First-principles data

monoclinic KMgAuSe$_{2}$ (P2/c, No. 13); r2SCAN+D3(BJ); volume per atom: 26.7 A^3/atom
L12 MnNi$_{3}$ (Pm-3m, No. 221); optB88-vdW; volume per atom: 11.2 A^3/atom; vs experimental value: volume 11.60 Å³/atom (diffraction)